DFT results

crystal & symmetry & case & theory & remark & result & lab value \\
\hline
InTaSe4 & Cmmm & - & r²SCAN+SOC & - & mean density of states in a window of roughly ±0.2 eV centred on E$_{F}$ 0.167 states/eV per atom & - \\
omega-Ti & - & - & DFT-LDA & - & mean density of states in a window of roughly ±0.2 eV centred on E$_{F}$ 0.951 states/eV per atom; mean Fermi speed 2.458 10⁵ m/s; unscreened plasma energy averaged over polarisation directions 3.077 eV; in-plane Drude plasma frequency 3.055 eV; unscreened plasma frequency along c 3.121 eV; direction-averaged resistivity scaling figure of merit (ρ$_{0λ}$) 14.89 10⁻¹⁶ Ω m² & Ti (P63/mmc): plasma energy 2.52 eV (Drude fit by eye to infrared optical constants) \\
CoPtNi$_{2}$Si$_{4}$ & Pm, No. 6 & uniaxial strain ε = -1% along [001] & DFT (r2SCAN) & - & mean density of states in a window of roughly ±0.2 eV centred on E$_{F}$ 0.263 states/eV per atom; strain energy E$_{s}$ 0.836 meV atom⁻¹; tension-positive uniaxial stress -2.039 GPa & - \\
MoZrSe$_{2}$Te$_{2}$ & - & 2D form & DFT (PBE) & - & mean density of states in a window of roughly ±0.2 eV centred on E$_{F}$ 0.641 states/eV per atom; spin polarization near E$_{F}$ -9.77 %; maximum atom-resolved spin moment 0.233 Bohr magnetons & - \\
rutile NbO$_{2}$ & P4$_{2}$/mnm, No. 136 & - & DFT (PBE) & - & mean density of states in a window of roughly ±0.2 eV centred on E$_{F}$ 0.525 states/eV per atom & - \\
tetragonal rutile VO$_{2}$ & - & +2% (001) biaxial strain & WC & - & mean density of states in a window of roughly ±0.2 eV centred on E$_{F}$ 0.557 states/eV per atom; spin polarization near E$_{F}$ 71.77 %; maximum atom-resolved spin moment 0.844 Bohr magnetons & - \\
CsCl-type AlIr & - & - & DFT (PBE) & doubtful & mean density of states in a window of roughly ±0.2 eV centred on E$_{F}$ 0.281 states/eV per atom & - \\
α-Sn & Fd-3m & +0.8% uniaxial strain along [001] & PW91 & - & mean density of states in a window of roughly ±0.2 eV centred on E$_{F}$ 0.065 states/eV per atom & - \\
Pt$_{3}$Al & Pm$\bar{3}$m, No. 221 & - & DFT-LDA & - & mean density of states in a window of roughly ±0.2 eV centred on E$_{F}$ 0.650 states/eV per atom; mean Fermi speed 3.938 10⁵ m/s & - \\
NbSSe & R3m, No. 160 & - & DFT-LDA & - & mean density of states in a window of roughly ±0.2 eV centred on E$_{F}$ 0.907 states/eV per atom; mean Fermi speed 2.260 10⁵ m/s & - \\
Ti$_{2}$PtNiSi$_{4}$ & Pm, No. 6 & +1% (010) biaxial strain & WC & - & mean density of states in a window of roughly ±0.2 eV centred on E$_{F}$ 0.602 states/eV per atom & - \\
Cd$_{3}$Zn$_{2}$O$_{5}$ & R$\bar{3}$m, No. 166 & - & DFT (PBEsol) & - & mean density of states in a window of roughly ±0.2 eV centred on E$_{F}$ 0.020 states/eV per atom & - \\
ReSTe & P$\bar{6}$m2, No. 187 & - & PBE+D3(BJ) & - & mean density of states in a window of roughly ±0.2 eV centred on E$_{F}$ 0.878 states/eV per atom & - \\
W & - & - & PBEsol+SOC & - & mean density of states in a window of roughly ±0.2 eV centred on E$_{F}$ 0.413 states/eV per atom; mean Fermi speed 7.832 10⁵ m/s; shear modulus (VRH average) 157.4 GPa; Hill Young's modulus E$_{H}$ 405.9 GPa; stiffness matrix element C11 535.3 GPa; stiffness matrix element C12 213.5 GPa & shear modulus 150 GPa, Young's modulus 411 GPa (bcc), C11 500 GPa (single crystal, 298 K), C12 198 GPa (bcc) \\
Ni$_{4}$Pt$_{2}$Si$_{3}$ & Amm2, No. 38 & - & DFT (PBEsol) & - & mean density of states in a window of roughly ±0.2 eV centred on E$_{F}$ 0.244 states/eV per atom & - \\
HfTi$_{2}$V$_{2}$N$_{5}$ & Immm, No. 71 & - & DFT (PBE) & - & mean density of states in a window of roughly ±0.2 eV centred on E$_{F}$ 0.636 states/eV per atom & - \\
TaNb2C3 & P-3m1 & -1.6% biaxial strain in the (0001) plane & DFT (PBE) & - & mean density of states in a window of roughly ±0.2 eV centred on E$_{F}$ 0.328 states/eV per atom; strain energy E$_{s}$ 11.97 meV atom⁻¹; average in-plane stress (tensile positive) -10.22 GPa & - \\
Na2ReMoO6 & R-3 & - & DFT (PBE) & - & mean density of states in a window of roughly ±0.2 eV centred on E$_{F}$ 0.276 states/eV per atom & - \\
NbMoN$_{2}$ & P$\bar{3}$m1, No. 164 & shear strain of +4.5% between the [1$\bar{1}$00] and [0001] directions & DFT (PBEsol) & - & mean density of states in a window of roughly ±0.2 eV centred on E$_{F}$ 0.390 states/eV per atom; strain energy E$_{s}$ 18.13 meV atom⁻¹; shear stress σ$_{s}$ 12.71 GPa & - \\
GaSb & R-3m & - & DFT (PBE) & - & mean density of states in a window of roughly ±0.2 eV centred on E$_{F}$ 0.510 states/eV per atom; mean Fermi speed 12.89 10⁵ m/s & - \\
NbW2CN2 & C2 & +2.25% shear strain between [100] and [010] & DFT-LDA & - & mean density of states in a window of roughly ±0.2 eV centred on E$_{F}$ 0.294 states/eV per atom & - \\
hcp Ag & - & +1% [0001] uniaxial strain, lateral dimensions fixed & DFT (PBE) & - & mean density of states in a window of roughly ±0.2 eV centred on E$_{F}$ 0.295 states/eV per atom; strain energy E$_{s}$ 0.680 meV atom⁻¹; tension-positive uniaxial stress 1.464 GPa & - \\
NiSBr & - & 2D form, +6% uniaxial strain along the shortest lattice vector, other dimensions fixed & revPBE & - & mean density of states in a window of roughly ±0.2 eV centred on E$_{F}$ 0.723 states/eV per atom; strain energy E$_{s}$ 23.66 meV atom⁻¹; uniaxial stress as force per unit width (positive for tension) 4.345 N/m & - \\
Ni$_{2}$Pt$_{2}$GeSi$_{3}$ & Pm, No. 6 & - & DFT (PBE) & - & mean density of states in a window of roughly ±0.2 eV centred on E$_{F}$ 0.296 states/eV per atom & - \\
WAlN$_{2}$ & P3m1, No. 156 & (0001) in-plane biaxial strain of +3%, no out-of-plane cell relaxation & DFT (PBE) & - & mean density of states in a window of roughly ±0.2 eV centred on E$_{F}$ 0.737 states/eV per atom; mean Fermi speed 2.247 10⁵ m/s; strain energy E$_{s}$ 30.07 meV atom⁻¹; average in-plane stress (tensile positive) 13.67 GPa & - \\
NiCuAl2 & P4/mmm & +1% biaxial strain in the (100) plane & revPBE & - & mean density of states in a window of roughly ±0.2 eV centred on E$_{F}$ 0.223 states/eV per atom; mean Fermi speed 9.188 10⁵ m/s & - \\
Y2Ti2O3S3 & P-4m2 & at 7.5 GPa & DFT (PBEsol) & - & mean density of states in a window of roughly ±0.2 eV centred on E$_{F}$ 0.555 states/eV per atom; spin polarization near E$_{F}$ -8.56 %; maximum atom-resolved spin moment 0.112 Bohr magnetons & - \\
B2NAs & C2/m & - & DFT-LDA & - & mean density of states in a window of roughly ±0.2 eV centred on E$_{F}$ 0.148 states/eV per atom & - \\
MoReS$_{4}$ & P$\bar{6}$m2, No. 187 & - & DFT-LDA & - & mean density of states in a window of roughly ±0.2 eV centred on E$_{F}$ 0.613 states/eV per atom; maximum atom-resolved spin moment 0.000 Bohr magnetons & - \\
V$_{6}$FeAu & Pm$\bar{3}$, No. 200 & shear strain of +3.6% between the [110] and [001] directions & DFT (PBEsol) & - & mean density of states in a window of roughly ±0.2 eV centred on E$_{F}$ 1.006 states/eV per atom; strain energy E$_{s}$ 4.341 meV atom⁻¹; shear stress σ$_{s}$ 2.976 GPa & - \\
MnFeNi$_{6}$ & P4/mmm, No. 123 & - & DFT (PBE) & - & mean density of states in a window of roughly ±0.2 eV centred on E$_{F}$ 0.664 states/eV per atom; spin polarization near E$_{F}$ -38.88 %; maximum atom-resolved spin moment 3.462 Bohr magnetons & - \\
HfNbN$_{2}$ & P$\bar{6}$m2, No. 187 & - & DFT (r2SCAN) & - & mean density of states in a window of roughly ±0.2 eV centred on E$_{F}$ 0.337 states/eV per atom; mean Fermi speed 4.689 10⁵ m/s & - \\